First-principles data

Compound  Space group  Case  Functional  Remark  Result  experiment
monoclinic ordered Cs0.5Rb0.5Cu2VS4  Pm  -  optPBE-vdW  -  E_mix (ref. RbCu2VS4 and CsCu2VS4, both Ama2) 1.284 meV/atom  -
VSnS3Se  P3m1  -  r2SCAN+D3(BJ)  -  density of electronic states g(E) within roughly 0.2 eV on either side of the Fermi level 0.249 states/eV per atom; spin polarization near the Fermi level 87.41 %; maximum local spin moment 1.304 μB  -
tetragonal La2TiNbGe2  P-4m2  (001)-plane biaxial strain: -1%  AM05  -  cell volume per atom 22 Å³ per atom  -
trigonal Na3ClF2  P-3m1  -  DFT-LDA  without LO-TO splitting  ω_max(Γ) 335 1/cm  -
Al3P2Sb  P3m1  -1.6% uniaxial strain along [11-20]  r²SCAN  without LO-TO splitting  ω_max(Γ) 443 1/cm  -
tetragonal Ag5Al  P4/mmm  [100] axis strained uniaxially by +0.75%  r²SCAN  -  density of electronic states g(E) within roughly 0.2 eV on either side of the Fermi level 0.273 states/eV per atom; elastic strain energy 0.364 meV/atom; uniaxial stress (tension positive) 0.626 GPa  -
beta-PbO  Pbcm  +0.5% biaxial strain in the (100) plane  r2SCAN+rVV10  -  lattice parameter along the a axis 5.915 Å; b lattice parameter 5.536 Å; lattice parameter c 4.730 Å; ρ_calc 9.571 g/cc; mean nearest-neighbour (NN) spacing 2.225 Å; minimum first-shell distance around O 2.225 Å  PbO (Pbcm): a = 5.489, b = 5.891, c = 4.775 Å (diffraction, on the paper's own axes); unstrained PbO (yellow, Pbcm): density = 9640 kg/m³ (298 K)
tetragonal ordered CdSe0.5S0.5  P-4m2  4/4 SL  PET-OMat-S (machine-learned potential)  -  κ_lat ⊥ c at 300 K 6.417 W/(m K)  -
monoclinic Ba4NaCuO6  C2/m  -  HSE  -  Debye temperature Θ_D from the average sound velocity 314.1 K  -
MgPd2As  Fm-3m  -  HSE  doubtful: it includes the strain energy of another functional's geometry  formation energy -0.7 eV atom⁻¹  -
Zn7S5Te2  R3m  -  GGA-PBEsol  doubtful  lattice thermal conductivity κ_L along c at 300 K 5.712 W/(m K)  -
rhombohedral TiTaZnC  R3m  -  GGA-PBEsol  -  Debye temperature Θ_D from the average sound velocity 426.3 K  -
WPtCd  P4/nmm  -  GGA-PBEsol  without LO-TO splitting  ω_max(Γ) 216 1/cm  -
AlGaO2  Imm2  -  GGA-PBEsol  -  average high-frequency dielectric constant 4.417; orientationally averaged refractive index in the long-wavelength limit 2.102  -
tetragonal ordered Sn0.875Ge0.125  I-42m  -  HSE  doubtful: the k-mesh, or the interpolation on it, may be too coarse  density of electronic states g(E) within roughly 0.2 eV on either side of the Fermi level 0.399 states/eV per atom  -
KTaAs2  I-42d  +1.6% biaxial strain in the (001) plane  HSE  without LO-TO splitting  ω_max(Γ) 303 1/cm  -
tetragonal Cu3Si  P4/mmm  -  GGA-PBEsol  -  room-temperature resistivity 6 micro-ohm cm  Cu3Si (phase not stated): resistivity = 53 μΩ cm (film, 293 K)
rhombohedral ordered ZnS0.4Se0.2Te0.4  R3m  -  PET-OMat-S (machine-learned potential)  -  isotropic shear modulus μ (Hill approximation) 25.36 GPa; E_Hill 65.45 GPa; elastic stiffness c11 86.44 GPa; elastic stiffness c12 37.02 GPa; elastic stiffness c13 29.52 GPa; elastic stiffness c33 103.7 GPa  -
KCdSbCl6  P312  -3% biaxial strain in the (0001) plane  SevenNet-0+D3(BJ) (machine-learned potential)  -  lowest ω_opt(Γ) (< 0 if imaginary) 22.78 1/cm  -
orthorhombic Ti3W5  Pmm2  -  HSE  -  cell volume per atom 16 Å³ per atom  -
rhombohedral Hf2CdC  R-3m  -  GGA-PBEsol  without LO-TO splitting  ω_max(Γ) 607 1/cm  -
Ag2HgGeS2Te2  C2  -  GGA-PBEsol  without LO-TO splitting  ω_max(Γ) 346 1/cm  -
Cd2Hg2ZnSe5  R3m  -  HSEsol  -  electron band mass 0.05 m0  -
tetragonal ordered CuIn0.5Al0.5S2  I-42m  -  r²SCAN  -  lowest ω_opt(Γ) (< 0 if imaginary) 73.70 1/cm  -
tetragonal YPt3P  P4mm  -  HSEsol  -  elastic stiffness c33 357.2 GPa; elastic stiffness c44 76.84 GPa; Hill-averaged Poisson ratio 0.312; polycrystalline P-wave velocity 4.740 km/s; transverse elastic wave velocity in the polycrystal 2.479 km/s; Debye temperature Θ_D from the average sound velocity 322.1 K  -
tetragonal SrYRu2Ge2  P4mm  -  MS0  -  formation energy -0.6 eV atom⁻¹  -
tetragonal Ti2Ir2BiSb  P-4m2  fixed Hf2Ir2BiSb cell  DFT-LDA  without LO-TO splitting  ω_max(Γ) 240 1/cm  -
tetragonal LaCo2Ge2  I4/mmm  -  r2SCAN+SOC  -  theoretical VBM–CBM gap 0.0 eV  -
rhombohedral Au2CuSn  R3m  (10-10) biaxial strain, ε_∥ = -1.5%, ε_⊥ = 0  r²SCAN  without LO-TO splitting  ω_max(Γ) 196 1/cm  -
Sc3ZnAl2  P4/mmm  -3% biaxial strain in the (110) plane  r²SCAN  -  density of electronic states g(E) within roughly 0.2 eV on either side of the Fermi level 0.503 states/eV per atom; elastic strain energy 22.69 meV/atom; ⟨σ_∥⟩ (tension positive) -6.778 GPa  -
monoclinic InAl3Ga3P4Sb3  Cm  -  HSE  -  cell volume per atom 24 Å³ per atom  -
monoclinic Zn3NCl2I  Pm  -  r²SCAN  -  cell volume per atom 22 Å³ per atom  -